LaPt2B (P6222): theory against experiment

Volume: calculated: PET-OMAD-S (machine-learned potential) 17.27 Å³/atom; r²SCAN+rVV10 17.51 Å³/atom; SevenNet-l3i5 (machine-learned potential) 17.93 Å³/atom; r2SCAN 17.75 Å³/atom; PBE 17.9 Å³/atom | measured: 17.38 Å³/atom (diffraction)
Lattice constant a: calculated: PBE 5.564 Å | measured: 5.522 Å (diffraction)
Lattice constant c: calculated: PBE 8.015 Å | measured: 7.898 Å (diffraction)